Calculated properties

## KAsCO (R3m)
SevenNet-0 (machine-learned potential) results
remark: without LO-TO splitting
maximum zone-center phonon frequency (no LO-TO splitting): 1943 1/cm

## chalcopyrite MgSiN2, -3.6% equibiaxial strain in (001)
DFT (PBEsol) results
remark: without LO-TO splitting
maximum zone-center phonon frequency (no LO-TO splitting): 880 1/cm
expt.: unstrained MgSiN2 (wurtzite-derived orthorhombic, Pna21): highest zone-centre phonon 1026 cm⁻¹ (powder, Raman)

## gamma-Nb4N3, +1% equibiaxial strain in (001)
DFT (PBEsol) results
strain perpendicular to the (001) plane: -0.439 %

## WTeO6 (P4mm)
PET-OMat-S (machine-learned potential) results
remark: doubtful
K0: 199 GPa

## CoAl3 (Pm-3m), +3% uniaxial strain along [111]
DFT (r2SCAN) results
remark: without LO-TO splitting
maximum zone-center phonon frequency (no LO-TO splitting): 438 1/cm

## ScAg2 (I4/mmm)
DFT (PBEsol) results
average DOS within approximately ±0.2 eV of the Fermi level: 0.394 states/eV per atom
⟨vF⟩: 5.187 10⁵ m/s
directionally averaged bare plasma frequency: 4.374 eV
ab-plane unscreened plasma frequency: 4.501 eV
free-carrier plasma energy in the c direction: 4.107 eV
bulk resistivity × MFP, directional mean: 15.93 10⁻¹⁶ Ω m²

## RuCo3NiSi10 (Cm), at 12 GPa
DFT (LDA) results
average DOS within approximately ±0.4 eV of the Fermi level: 0.321 states/eV per atom

## Y2Si2O7 (P21/m), uniaxial [100] strain of +2%
DFT (PBE) results
CBM effective mass: 0.49 m0

## ScInCd2Al2O8 (Pm), external pressure of 3 GPa
PBE0 results
calculated electronic band gap: 3.80 eV

## Hf2ZrV2O10 (R3m)
DFT (PBEsol) results
volume per atom: 9.9 A^3/atom

## InGa2Al2N5 (Cm), uniaxial [001] strain of +1.6%
PET-OMat-S (machine-learned potential) results
energy relative to the unstrained structure: 1.512 meV atom⁻¹
uniaxial tensile stress (negative in compression): 2.575 GPa

## Nb3Mo3C4 (P4mm), at 7.5 GPa
DFT (r2SCAN) results
volume per atom: 12.0 A^3/atom

## La2ScFeO6 (P4/mmm)
DFT (LDA) results
volume per atom: 11.7 A^3/atom

## KCdCO3F (P-6m2)
DFT (r2SCAN) results
CBM effective mass: 0.44 m0

## Ba2PbHf3O9 (P4/mmm)
DFT (PBE) results
volume per atom: 14.8 A^3/atom

## Ba4SrZr5O15 (Cmmm), +1.5% equibiaxial strain in (001)
DFT (PBE) results
volume per atom: 15.3 A^3/atom

## CoRuCuAl (I-4m2)
SevenNet-l3i5 (machine-learned potential) results
remark: doubtful: it relaxed to a cell whose proportions differ from the given one's by over 8%
volume per atom: 12.7 A^3/atom

## Sn3Se4S2, two-dimensional crystal, uniaxial strain of +1% in the sheet plane, transverse to the shortest primitive vector
DFT (PBEsol) results
VBM depth below vacuum: 6.21 eV

## Sn2CGe (P3m1)
DFT (PBEsol) results
remark: doubtful
average DOS within approximately ±0.2 eV of the Fermi level: 0.216 states/eV per atom

## perovskite-type RbNbO3 (Amm2), uniaxial strain ∥ [001]: +2.4%, transverse dimensions constant
GW (G₀W₀@PBE) results
calculated electronic band gap: 3.79 eV

## MnFePtNi (Pmm2), -1.5% equibiaxial strain in (001)
DFT (r2SCAN) results
net magnetization: 0.00 μB/atom

## Ba2Si (Fm-3m), +0.75% equibiaxial strain in (001)
rSCAN results
volume per atom: 43.7 A^3/atom

## ordered AlP0.5As0.5 (Pmn21)
SCAN results
orientationally averaged effective hole mass (harmonic average): 0.364 m0

## Cs2NaCoF6 (Fm-3m), uniaxial [111] strain of -0.5%
DFT (PBE) results
spin polarisation near the Fermi level: -100 %
max. atomic spin moment ms: 3.009 μB

## zinc-blende BP (F-43m)
AM05 results
Hill-averaged shear modulus GH: 163.3 GPa
Hill Young's modulus EH: 369.5 GPa
second-order elastic constant C11: 343.5 GPa
second-order elastic constant C12: 78.76 GPa
second-order elastic constant C44: 188.0 GPa
expt.: shear modulus 157 GPa (polycrystal, derived from nanoindentation modulus and X-ray bulk modulus), Young's modulus 324 GPa, C11 315 GPa (cubic, single crystal, 298 K), C12 100 GPa (zincblende, 298 K, Brillouin scattering), C44 160 GPa (293 K)

## ordered Zr0.5Hf0.5N (P-6m2)
TPSS results
average DOS within approximately ±0.2 eV of the Fermi level: 0.268 states/eV per atom

## W2Sn2SSe7 (P3m1)
revPBE results
remark: doubtful: it includes the strain energy of another functional's geometry
formation energy per atom: -0.15 eV per atom

## CsGeI3 (R3m)
DFT (PBEsol) results
volumetric mass density: 4.875 g/cm^3
average distance from each atom to its closest neighbor: 3.091 Å
lattice parameter along the a axis: 8.248 Å
unit-cell parameter c: 10.17 Å
avg. NN distance at the I site (2 neighbors): 2.926 Å
expt.: a = 8.358, c = 10.61 Å (293 K, diffraction)

## RbO (Fm-3m)
DFT (r2SCAN) results
volumetric mass density: 3.689 g/cm^3
average distance from each atom to its closest neighbor: 2.837 Å
lattice parameter along the a axis: 5.674 Å
minimum distance from Rb to any other atom: 2.837 Å
expt.: RbO (Immm): density 3.8 g/cm³

## AgAu2N (P4/mmm)
DFT (PBEsol) results
formation energy per atom: 0.74 eV per atom

## SnGe3Se4 (Pm), +1.5% biaxial strain in the (001) plane
rev-vdW-DF2 results
remark: doubtful
CBM effective mass: 0.39 m0

## BaMoP2O8 (C2/m), -2% uniaxial strain along [001]
MACE-MPA-0 (machine-learned potential) results
volume per atom: 14.8 A^3/atom
expt.: unstrained BaMoP2O8 (C2/m): volume 14.06 Å³/atom (diffraction)